First-principles data

Si2CGe in R3m
functional: vdW-DF-cx
remark: doubtful: it includes the strain energy of another functional's geometry
energy of formation: 0.35 eV/atom

Ti4Pt4SnPb3 in P-43m
functional: MACE-MPA-0 (machine-learned potential)
energy of formation: -0.58 eV/atom

Janus PtSSe
functional: PET-MAD-S 1.6 (machine-learned potential)
remark: doubtful: it includes the strain energy of another functional's geometry
energy of formation: -0.43 eV/atom

In2GaSe3 in #8, atomically thin sheet, 1 layer
functional: PET-OMat-S+D3(BJ) (machine-learned potential)
energy of formation: -0.43 eV/atom

Sb2GaAl2As5 in #8
functional: PW91
remark: doubtful: it includes the strain energy of another functional's geometry
energy of formation: -0.11 eV/atom

Ga6Te3Se2S, sheet
functional: r²SCAN
energy of formation: -0.52 eV/atom

GeIn2Te4 in #160
functional: PET-OMat-S (machine-learned potential)
remark: doubtful: it includes the strain energy of another functional's geometry
energy of formation: -0.20 eV/atom

CoPd in #166
functional: DFT-LDA
remark: doubtful: it includes the strain energy of another functional's geometry
energy of formation: 0.20 eV/atom

TaNbC2 in #166
functional: r²SCAN
remark: doubtful: it includes the strain energy of another functional's geometry
energy of formation: -0.72 eV/atom

Al3GaPN3 in #186
functional: GGA-PBE
energy of formation: -0.86 eV/atom

tantalum diantimonide (TaSb2) in #12
functional: SevenNet-0 (machine-learned potential)
energy of formation: -0.15 eV/atom

Hf2MoWO10 in #8
functional: DFT-LDA
energy of formation: -2.96 eV/atom

B2AlN3 in I-4m2
functional: GGA-PBE
energy of formation: -0.99 eV/atom

Y4CaCdSe8 in #216
functional: r²SCAN
energy of formation: -1.99 eV/atom

MgHgZn2O4 in #156
functional: GGA-PBE
energy of formation: -1.39 eV/atom

YGa2 in P6/mmm
functional: GGA-PBE
energy of formation: -0.66 eV/atom
measured: formation enthalpy = -204.3 kJ/mol, or -0.7058 eV/atom (powder, high-temperature direct synthesis calorimetry)